First-principles data

Crystal & Space group & Case & Functional & Remark & Result & observed \\
\hline
sodium metaborate & R$\bar{3}$c, no. 167 & - & r2SCAN meta-GGA & - & volume per atom 10.7 Å³/atom & volume = 11.08 Å³/atom (diffraction) \\
t-tellurium & - & - & BLYP & - & calculated minimum direct band gap 0.93 eV & band gap = 0.35 eV (300 K) \\
B2 ScAl & Pm$\bar{3}$m, no. 221 & - & PET-MAD (a learned potential that was trained on r²SCAN), at its own relaxed structure and not DFT's & - & enthalpy of formation -0.48 eV/atom & - \\
chalcopyrite CGSe & - & on the r2SCAN structure & CAM-B3LYP & - & calculated minimum direct band gap 3.81 eV & band gap = 1.7 eV (chalcopyrite, direct) \\
niobium iron antimonide & F$\bar{4}$3m, no. 216 & - & r2SCAN meta-GGA & - & G (polycrystalline average) 89.0 GPa; Young's modulus (isotropic average) 229 GPa; aggregate Poisson's ratio 0.287; C$_{11}$ 342 GPa; C$_{12}$ 97.5 GPa; C$_{13}$ 97.5 GPa & - \\
Nb$_{2}$CAs MAX phase & - & - & RPBE & - & C$_{33}$ 327 GPa; C$_{44}$ 156 GPa; C$_{66}$ 106 GPa & - \\
YAu$_{2}$ & I4/mmm, no. 139 & - & r2SCAN meta-GGA & - & cell parameter a 3.729 Å; c-axis lattice parameter 9.008 Å & a = 3.691, c = 8.959 Å (MoSi2 type) \\
CaIrO3 & Cmcm & - & LAK & in its own antiferromagnetic order & total magnetic moment per atom 0.00 Bohr magnetons per atom & saturation moment per atom = 0.008 μB (polycrystal, 5 K, SQUID magnetometry) \\
normal spinel magnesium aluminium oxide & - & - & HSE06+D3 & - & characteristic Debye temperature Θ 859 K & Debye temperature = 862 K (spinel, single crystal, 298 K, from elastic constants, natural, ordered) \\
Rb$_{3}$Nb$_{2}$AsSe$_{11}$ & Cc, no. 9 & on the r2SCAN+rVV10 structure & HISS & - & calculated band-gap energy 2.24 eV & - \\
B20 iron monosilicide & - & - & r2SCAN meta-GGA & - & cell parameter a 4.445 Å & a = 4.487 Å (FeSi type) \\
alpha-V2O5 & Pmmn & - & r2SCAN meta-GGA & - & calculated band-gap energy 2.20 eV & optical gap = 2.35 eV (layered bulk V2O5, optical measurement from earlier literature) \\
dipotassium sulfate & Pnma, no. 62 & - & B3LYP & - & volume per atom 16.3 Å³/atom & volume = 15.17 Å³/atom (50 K, diffraction) \\
pyrite-type platinum diarsenide & - & - & DFT (PBEsol) & - & C$_{33}$ 326 GPa; C$_{44}$ 74.0 GPa; C$_{66}$ 74.0 GPa & - \\
spinel iron thiochromite & - & - & revTPSS & - & total magnetic moment per atom 0.29 Bohr magnetons per atom & saturation moment per atom = 0.227 μB (spinel) \\
wolframite-type manganese(II) molybdate & P2/c, no. 13 & - & HSEsol & - & cell parameter a 4.758 Å; b-axis lattice constant 5.710 Å; c-axis lattice parameter 4.896 Å; unit-cell angle β 90.63 ° & - \\
Cr2SiO4 & Fddd & - & vdW-DF-cx & in its own antiferromagnetic order & total magnetic moment per atom 0.00 Bohr magnetons per atom & - \\
calcite-type vanadium(III) borate & - & on the r2SCAN+U structure & G0W0 from HSE06 with spin-orbit coupling & - & calculated band-gap energy 3.60 eV & - \\
EuCdGeSe$_{4}$ & Ama2, no. 40 & - & BEEF-vdW & - & enthalpy of formation -0.89 eV/atom & - \\
Nd$_{3}$Ga$_{3}$Ge$_{2}$O$_{10}$S$_{3}$ & P$\bar{6}$2c, no. 190 & - & vdW-DF3-opt2 & - & volume per atom 15.3 Å³/atom & - \\
CdI2-type TiCl2 & P-3m1 & - & r²SCAN+D4 & in its own antiferromagnetic order & total magnetic moment per atom 0.00 Bohr magnetons per atom & - \\
ferberite (ferrous tungstate) & P2/c, no. 13 & - & revTPSS & in its own antiferromagnetic order & total magnetic moment per atom 0.00 Bohr magnetons per atom & - \\
CeRhIn$_{5}$ & P4/mmm, no. 123 & - & revPBE+D3 & - & Ce spin moment 0.69 Bohr magnetons & ordered moment = 0.59 μB (tetragonal HoCoGa5-type, single crystal, for Ce, neutron diffraction refinement) \\
hexagonal hafnium diboride & - & - & r²SCAN+rVV10 & - & volume per atom 9.8 Å³/atom & volume = 9.90 Å³/atom (diffraction) \\
YGa & Cmcm, no. 63 & - & optB86b-vdW & - & enthalpy of formation -0.70 eV/atom & formation enthalpy = -140 kJ/mol (powder, high-temperature direct synthesis calorimetry) \\
Magnéli phase V$_{5}$O$_{9}$ & - & - & HSE06 hybrid DFT & - & volume per atom 10.1 Å³/atom & volume = 10.09 Å³/atom (diffraction) \\
chromium aluminium carbide MAX phase & - & - & MS2 & - & sound velocity, longitudinal 8.07 km s⁻¹; transverse sound velocity v$_{t}$ 5.00 km s⁻¹; characteristic Debye temperature Θ 733 K & longitudinal speed of sound = 7550 m/s (211 MAX phase), transverse speed of sound = 4.45 km/s (polycrystal, ultrasonic speeds of sound), Debye temperature = 648 K (211 MAX phase, calorimetric) \\
chalcopyrite ZnSnP2 & I-42d & - & PBE0 & - & calculated band-gap energy 2.32 eV & band gap = 1.45 eV (chalcopyrite) \\
potassium tetrahydridoborate & P4$_{2}$/nmc, no. 137 & - & rev-vdW-DF2 & - & volume per atom 11.8 Å³/atom & volume = 12.01 Å³/atom (diffraction) \\
MgCr2O4 & Cmcm & - & RPBE & - & volume per atom 9.8 Å³/atom & MgCr2O4 (Fd-3m): volume = 10.33 Å³/atom (diffraction) \\
monoclinic lanthanum dititanate & - & - & DFT (PBE) & of the electrons alone, at long wavelengths & optical index n 2.35; birefringence 0.136 & - \\
rutile zinc(II) fluoride & - & - & optB88-vdW & - & compression modulus 107 GPa & bulk modulus = 105.15 GPa (rutile, 296 K, adiabatic, Hill average from single-crystal elastic constants, ultrasonic pulse) \\